- FeGaO3 (R32, no. 155), pressurized to 4 GPa: HSE06 calculated minimum direct band gap 3.862 eV, maximum local spin moment 3.922 Bohr magnetons [experimental value: FeGaO3 (Pc2_1n, Pna21) at ambient pressure: ordered moment = 3.9 μB (for Fe, Fe1 site); FeGaO3 (rhombohedral, R3c): band gap = 2.26 eV (film, nanostructure, UV-vis absorption)]
- CsCu2Cl3 (Cmcm, no. 63), (001) plane strained biaxially by +4.5%, remaining dimensions unchanged: r2SCAN m_e* 0.44 mₑ
- LiCoF4 (P2_1/c, no. 14), uniaxially strained by +2% along [010]: PBE maximum local spin moment 3.019 Bohr magnetons, E_strained − E_unstrained 0.448 meV atom⁻¹, σ (uniaxial, tension positive) 0.951 GPa [experimental value: LiCoF4 (P21/c): ordered moment = 3.62 μB (for Co, at 2 K, by neutron diffraction, on a powder)]
- ZnS (Fm-3m), on the lattice of AsS: PBE nearest-neighbor distance averaged over all atoms 2.681 Å, mean distance d_avg of the 6 nearest atoms from the Zn site 2.681 Å
- Ti2SiTe6 (C2/m, no. 12), ε_biax = +1% in the (001) plane: r²SCAN+rVV10 N(E) within ~0.2 eV of E_F 0.396 states/eV per atom
- HfB12 (Fm-3m, no. 225): rSCAN volume 7.7 Å^3/atom
- Cu2Se (Pn-3m, no. 224), pressurized to 4.5 GPa: PBEsol+D3 m_e* 0.22 mₑ
- In2AlP2As (P3m1, no. 156): GFN1-xTB (tight binding) (remark: without LO-TO splitting) top zone-centre optical mode 365 cm^-1
- NiPtAsI (P3m1, no. 156), pressurized to 4 GPa: PBE volume 19.1 Å^3/atom
- CsCl-type SrCd: PBEsol+D3(BJ) volume 29.6 Å^3/atom [experimental value: volume = 32.07 Å³/atom (diffraction)]
- ScSnSe2I (I-4m2, no. 119): PET-OMAD-S (machine-learned potential) C44 7.82 GPa, ν_VRH 0.390, polycrystalline longitudinal elastic wave velocity v_l 3.391 km/s, v_t (polycrystal) 1.443 km/s, Debye temperature from elastic constants 152.3 K
- AlTaO4 (P-4m2, no. 115), pressurized to 8 GPa: PBE calculated minimum direct band gap 3.083 eV
- Pt2BeSi (Fm-3m, no. 225), using the Pt2BeGa cell parameters: PBEsol nearest-neighbor distance averaged over all atoms 2.573 Å, mean distance d_avg of the 8 nearest atoms from the Si site 2.573 Å
- Ga6PAs5 (Cm, no. 8), ε_biax = -2.25% in the (001) plane: MACE-MPA-0+D3(BJ) (machine-learned potential) E_strained − E_unstrained 11.99 meV atom⁻¹, average in-plane stress (σ_xx + σ_yy)/2 (tensile > 0) -3.913 GPa
- Ba2ZrTiO6 (P4mm), -3% biaxial strain in the (001) plane: PBEsol static dielectric constant 33.3
- ordered Si0.5Ge0.25Sn0.25 (P3m1, no. 156): r2SCAN N(E) within ~0.2 eV of E_F 0.195 states/eV per atom
- AgCuCoF6 (P4_2nm, no. 102): PBE+U lattice constant a 4.846 Å, c 9.945 Å
- NbZrGe2O8 (Pmm2, no. 25): PBE+D3(BJ) volume 10.7 Å^3/atom
- Co2FeCd (Fm-3m): revPBE N(E) within ~0.2 eV of E_F 1.001 states/eV per atom, average Fermi velocity 2.699 10⁵ m/s, spin polarization near the Fermi level -61.58 %, maximum local spin moment 2.798 Bohr magnetons
- Bi2In2Se3TeS2, 2D form: PBE nearest-neighbor distance averaged over all atoms 2.705 Å, vertical distance between the top and bottom atoms 7.221 Å, lattice constant a 4.056 Å, cell length b 7.248 Å, mean distance d_avg of the 6 nearest atoms from the In site 2.970 Å
- MgZn2S2Se (P3m1, no. 156): GW (G₀W₀@PBE) calculated minimum direct band gap 2.583 eV
- Co3Pd2Ge2Si3 (Cmmm, no. 65), pressurized to 2 GPa: PBEsol calculated band-gap energy 0.00 eV
- Sc2YAl2N5 (C2/m, no. 12): rev-vdW-DF2 (remark: doubtful) m_e* 0.32 mₑ
- ordered Mg0.5Zn0.5O (P3m1, no. 156): PBE hole effective mass (harmonic mean over directions) 0.986 mₑ
- Ga2AlSbAs2 (P3m1, no. 156), uniaxially strained by -1% along [11-20]: PBEsol E_strained − E_unstrained 0.614 meV atom⁻¹, σ (uniaxial, tension positive) -0.827 GPa
- Pb2ZrSnO6 (Pmm2, no. 25): PBE wavenumber of the lowest-lying optical phonon at the Brillouin zone centre (negative if imaginary) -73.38 cm^-1, average ε_∞ 5.888, long-wavelength refractive index n_∞ averaged over polarisation directions 2.427
- NiCrO3 (R3, no. 146): PBE (remark: doubtful: the run may have ended in a false, metastable or unconverged electronic or spin state) N(E) within ~0.2 eV of E_F 1.171 states/eV per atom
- MnTe (P6_3/mmc, no. 194), uniaxially strained by -1% along [11-20]: PBEsol (remark: not the ground state) maximum local spin moment 3.472 Bohr magnetons, E_strained − E_unstrained 0.419 meV atom⁻¹, σ (uniaxial, tension positive) -0.584 GPa [experimental value: MnTe (P63/mmc): ordered moment = 4.62 μB (for Mn, at 2 K, by neutron diffraction, on a single crystal)]
- InGaAl2N4 (P3m1), -2% biaxial strain in the (0001) plane: HSEsol calculated minimum direct band gap 2.165 eV
- VTaO4 (Cmmm, no. 65): MACE-MPA-0 (machine-learned potential) volume 11.6 Å^3/atom
- SnGeSSe3 (P3m1, no. 156), uniaxially strained by -1% along [1-100]: r²SCAN+D3(BJ) E_strained − E_unstrained 0.898 meV atom⁻¹, σ (uniaxial, tension positive) -1.163 GPa
- Ga2B3N3P2 (Cm, no. 8), pressurized to 15 GPa: GLLB-SC hole effective mass (harmonic mean over directions) 0.398 mₑ